LDA run on SrZn₃Al₂ in No. 65 finished: shear modulus μ = 45 GPa, tensile modulus = 110 GPa
r²SCAN run on Li₅RhPd₄In₆ (111) in No. 216 (remark: on the Li3Rh side of (111), next to Rh) finished: r²SCAN barrier height Eb for dissociative chemisorption of gaseous CH₄ = 0.82 eV, dissociation barrier of adsorbed CH₄ (r2SCAN) = 0.93 eV, CH₄ dissociation TS energy (r2SCAN) = 0.82 eV, adsorption energy ΔE_ads of CH₄ dissociated into neighboring fragments, calculated with r2SCAN = 0.59 eV
r²SCAN run on Hg4Ti2Te3S in P-3m1, (0001) surface finished: surface energy = 0.05 J m-2
RPA on RPBE's orbitals, for r2SCAN+rVV10's lowest face run on Ba2Bi in I4/mmm finished: surface formation energy calculated within the random-phase approximation (RPA) = 0.41 J m-2
GGA-PBEsol run on NbMo₂O₃ (001) in No. 123 finished: surface energy = 1.71 J m-2
r²SCAN run on sodium yttrium bromide in No. 14 finished: E_f = -1.94 eV atom⁻¹
the study of doping limits (r2SCAN+rVV10, against HSE06's band edges) run on Li₄CdGe₂Te₂Se₅ in No. 9 finished: p-type pinning energy relative to the VBM = 0.99 eV, upper limit of the Fermi level under n-type doping, measured down from the CBM = 0.97 eV, doping limit (lesser of n-type and p-type) = 0.97 eV
r²SCAN run on VW (110) in No. 74 finished: surface energy = 3.46 J m-2
r2SCAN+rVV10 run on LiTiIrSn in No. 216 finished: shear modulus μ = 76.5 GPa, tensile modulus = 198 GPa
r²SCAN run on Ti₂WAl in No. 225 finished: Wulff-averaged surface energy = 2.46 J m-2, Wulff area ratio A_{hkl}/A_total for the dominant form = 43 %, ECS flatness = 1, Wulff shape elongation = 1, sphericity (Wulff construction) = 0.98, formation energy at a particle size of 5 nm = 0.027 eV atom⁻¹
r2SCAN+U+rVV10 run on TlCu₃O₄ (001) in No. 123 finished: surface energy = 0.28 J m-2
HSE run on RbAsSe₂ in No. 14 finished: calculated electronic band gap = 2.25 eV
r2SCANh run on Ca11ThC24 in C2/m finished: net magnetic moment μ = 0.00 μB/atom
r²SCAN run on arsenic pentoxide in No. 62 finished: r2SCAN high-frequency relative permittivity = 3.70
r2SCAN+rVV10 run on CaAu₂F₁₂ in No. 115 finished: net magnetic moment μ = 0.00 μB/atom
r²SCAN run on Ti₃W₁₀C₁₃ (0001) in No. 194 finished: surface energy = 4.24 J m-2
r²SCAN run on KTaN₂ in No. 61 finished: calculated electronic band gap = 3.08 eV [measured: band gap = 2.5 eV (powder, diffuse reflectance)]
HSEsol run on Ca36N11Te18F in C2 finished: calculated electronic band gap = 0.85 eV
the study of adsorption in the RPA (on RPBE's orbitals and r2SCAN+rVV10's structures) run on CuNiVO4 in Cmcm, (010) surface, sites: 1 finished: CO adsorption energy E_ads calculated within the random-phase approximation (RPA) = -0.62 eV
r2SCAN+D4 run on Al₄HfS₈ in No. 10, element: S finished: formation energy of a surface S vacancy = 2.95 eV
r²SCAN run on Al₅Si₁₈C₂₀PN₄ in No. 6 finished: crystallographic density Dx = 3.23 g cm⁻³, ΔE vs. competing phases = 48 meV per atom, crystal binding energy relative to isolated atoms = 6.25 eV atom⁻¹
r2SCAN+rVV10 run on Cs₂Sc₄O₇ in No. 162 finished: shear modulus μ = 53 GPa, tensile modulus = 137 GPa
r2SCAN+rVV10 run on ordered WTe₀.₅Se₁.₅ in No. 64 finished: atomic volume = 22.1 A^3/atom
r²SCAN run on Ba₂Al(PO₄)₂(OH) in No. 11 finished: crystallographic density Dx = 4.58 g cm⁻³, ΔE vs. competing phases = -16 meV per atom, crystal binding energy relative to isolated atoms = 5.71 eV atom⁻¹
r2SCANh run on Ba₂₄N₈BrF₂₃ in No. 1 finished: net magnetic moment μ = 0.00 μB/atom
r2SCAN+rVV10 run on K₂Zn₃Bi₃ in No. 193 finished: maximum local moment m_max = 0.03 Bohr magnetons, saturation magnetisation μ_0M_s = 0.01 T, absolute value of the spin polarization at EF = 51 %
r²SCAN run on Mg3Hf3Ni15Si7 in R3m finished: crystallographic density Dx = 7.84 g cm⁻³, ΔE vs. competing phases = 59 meV per atom, crystal binding energy relative to isolated atoms = 5.13 eV atom⁻¹, Fermi-level density of states = 0.51 per eV per atom
r2SCAN+rVV10 run on aluminum monoselenide (0001) in No. 194 finished: semilocal ionisation potential IP = E_vac − EV = 5.35 eV, electron affinity at the semilocal level = 4.09 eV
HSE run on ζ-vanadium pentoxide finished: calculated electronic band gap = 2.85 eV [measured: V2O5 (Pmmn): optical gap = 2.31 eV (powder, diffuse reflectance)]
vdW-DF3-opt2 run on Ga(OH)2F in C2 finished: crystallographic density Dx = 4.06 g cm⁻³, ΔE vs. competing phases = 35 meV per atom
RPBE run on Lu₂MgPd₂ (201) in No. 127 finished: CH₃ adsorption energy using the revised PBE functional of Hammer, Hansen and Nørskov = 0.50 eV
HSE run on neodymium aluminate perovskite in No. 167 (remark: 4f levels left out) finished: calculated electronic band gap = 5.73 eV